Computed values

beta-CdP2 in P43212, interstitial He | r2SCAN | binding energy E$_b$ of one inserted He atom: -0.43 eV | relaxation volume of one He interstitial: 3.2 Å^3 | difference in total cell magnetic moment (with minus without one interstitial He atom): 0.00 μB
orthorhombic Ba$_3$RhZn$_3$ in Cmcm, neutral vacant Zn site (VZn), under zinc-rich conditions | r2SCAN | defect formation enthalpy ΔH$_f$: 0.35 eV
hexagonal BaRhAs in P6$_3$/mmc | r²SCAN+rVV10 | surface energy of the most stable facet and termination: 0.75 J/m2
CaAgBi in P63mc | r²SCAN+rVV10 | shear modulus: 28 GPa | Young's modulus E: 72 GPa
Li5AlSi2O8 in C2 | r²SCAN+rVV10 | density: 2.54 g/cm3 | E$_{hull}$ (compound itself excluded from the hull): 19 meV per atom | E$_{coh}$ per atom: 5.58 eV atom⁻¹
orthorhombic Ca$_3$In$_2$O$_6$ in Pmc2$_1$, In-site vanadium | the study of a defect (r²SCAN, against HSE06's band edges) | ΔE$_f$ of the defect at midgap under optimal growth conditions for its formation: -0.14 eV
monoclinic V$_3$Si$_2$O$_8$ in P2$_1$/c | r2SCAN (remark: the magnetic order is undecided) | maximum magnetic moment on an individual atom: 1.89 μB | saturation magnetization: 0.58 T | FM stabilisation energy against the most favourable competing order: 2 meV per magnetic atom
Ta6S in C2/c, (110) surface | r2SCAN | surface energy per unit area: 2.22 J/m2
trigonal PbHgB$_4$C$_{16}$N$_{16}$ in P-3m1 | HSE06+D3 | calculated smallest direct gap: 6.04 eV | calculated band gap including spin-orbit coupling: 5.64 eV | density: 2.20 g/cm3 | E$_{hull}$ (compound itself excluded from the hull): 674 meV per atom
tetragonal ThW$_2$Si$_2$C in P4/mmm, (1 0 2) slab | r²SCAN+rVV10 | work function Φ: 4.22 eV
orthorhombic Y$_5$Tl$_2$Te$_2$ in Cmce | r²SCAN+rVV10 | density: 7.23 g/cm3 | E$_{hull}$ (compound itself excluded from the hull): 1 meV per atom | E$_{coh}$ per atom: 4.48 eV atom⁻¹ | electronic DOS g(E$_F$): 0.41 per eV per atom
2H-YCuO$_2$, (10-10) slab | r²SCAN+U+rVV10 | valence band maximum below the vacuum level: 5.20 eV
chalcopyrite magnesium silicon nitride in I-42d | r2SCAN | density: 3.16 g/cm3 | E$_{hull}$ (compound itself excluded from the hull): 33 meV per atom | E$_{coh}$ per atom: 5.33 eV atom⁻¹; vs observed: MgSiN2 (Pna21): density = 3140 kg/m³ (ceramic, 300 K)
monoclinic Ba$_2$Zn(PO$_4$)$_2$ in C2/m | r2SCAN | K$_0$: 67 GPa
BiCu18Sc17O36 in P-3m1 | r²SCANh | mean atomic volume: 12.9 A^3/atom
orthorhombic Ga$_8$GeO$_{14}$ in Pmc2$_1$ | HSE06 | calculated smallest direct gap: 3.39 eV
orthorhombic yttrium tritelluride in Cmcm | vdW-DF3-opt2 | exfoliation energy (E$_{exf}$): 24.25 meV/Å²
tetragonal ordered Mg$_{0.5}$Zn$_{0.5}$Te in P-4m2, Te-site N (NTe) | the study of a defect (r²SCAN+rVV10, against HSE06's band edges, with one trapped carrier's self-interaction removed) | ΔE$_f$ of the defect at midgap under optimal growth conditions for its formation: 1.57 eV
hexagonal Ca$_2$Zn$_2$Te in P-6m2, ISPIN = 1 | r2SCAN | density: 4.22 g/cm3 | E$_{coh}$ per atom: 2.70 eV atom⁻¹ | electronic DOS g(E$_F$): 0.626 per eV per atom
monoclinic ordered Hg$_{0.4}$Cd$_{0.6}$Se$_{0.2}$S$_{0.8}$ in Cm | r²SCAN+rVV10 | enthalpy of formation: -0.55 eV atom⁻¹
rhombohedral ordered Bi$_2$Te$_{1.5}$S$_{1.5}$ in R3m | HSE06 | calculated bandgap: 0.73 eV; vs observed: Bi2Te1.5S1.5 (alloy, R-3m): band gap = 0.2 eV (ARPES at 10-80 K)
Zr6RuBi2 in P-62m, (11-21) surface | r2SCAN | surface energy per unit area: 1.41 J/m2
Al2Ge2O7 in C2/c | r2SCAN | K$_0$: 121 GPa
hexagonal La$_{12}$Ni$_{23}$Rh$_{36}$Au in P-6m2 | r2SCAN | shear modulus: 71 GPa | Young's modulus E: 189 GPa